Simulation summary

At the r²SCAN+U level, BaFePO4F2 (space group P2_1/c) shows a mean atomic volume of 13.1 Å³ per atom. At the r²SCAN0 level, CdCaO2 (space group P4/mmm) shows a mean atomic volume of 13.1 Å³ per atom. At the r²SCAN+rVV10 level, strontium thioaluminate (space group R-3m) shows a mean atomic volume of 23.3 Å³ per atom. According to HSE06 hybrid DFT, MoBiSbO6 (space group C2) has a mean atomic volume of 14.7 Å³ per atom. According to r²SCAN+rVV10, BeCu2GeTe4 (space group I-4) has a mean atomic volume of 25.2 Å³ per atom. At the r²SCANh level, chalcopyrite BeSnAs2 (space group I-42d) shows a mean atomic volume of 22.1 Å³ per atom. At the r²SCAN+rVV10 level, Al2CuS4 (space group Fd-3m) shows a mean atomic volume of 17.1 Å³ per atom. At the r²SCAN+rVV10 level, MnLiRbTe2 (space group I-4m2) shows a mean atomic volume of 30.1 Å³ per atom. According to r2SCAN meta-GGA, SnBaTl2Te4 (space group I-42m) has a mean atomic volume of 36.5 Å³ per atom. In experiments on UCrRbO6 (P21/c), the volume is 16.04 Å³/atom (293 K, diffraction). According to r²SCAN+U, UCrRbO6 (space group P2_1/c) has a mean atomic volume of 16.3 Å³ per atom. Experiment gives V2O5 (Pmmn) a volume of 12.65 Å³/atom (diffraction). According to r²SCAN+rVV10, shcherbinaite (vanadium(V) oxide) has a mean atomic volume of 12.3 Å³ per atom. At the r2SCAN meta-GGA level, Cu2CdO4 (space group I41/a) shows a mean atomic volume of 10.7 Å³ per atom. According to optB86b-vdW, silicon monoselenide (space group Cmc2_1) has a mean atomic volume of 24.3 Å³ per atom. In experiments on Cs2SiSe4 (C2/m), the volume is 35.12 Å³/atom (298 K, diffraction). At the r2SCAN meta-GGA level, Cs2SiSe4 (space group C2/m) shows a mean atomic volume of 36.5 Å³ per atom. As measured, SnAuNa (Pnma) has a volume of 22.83 Å³/atom (diffraction). At the r2SCAN meta-GGA level, SnAuNa (space group Pnma) shows a mean atomic volume of 23.3 Å³ per atom. According to r2SCAN meta-GGA, HfZr9In2 (space group Pmmm) has a mean atomic volume of 22.7 Å³ per atom.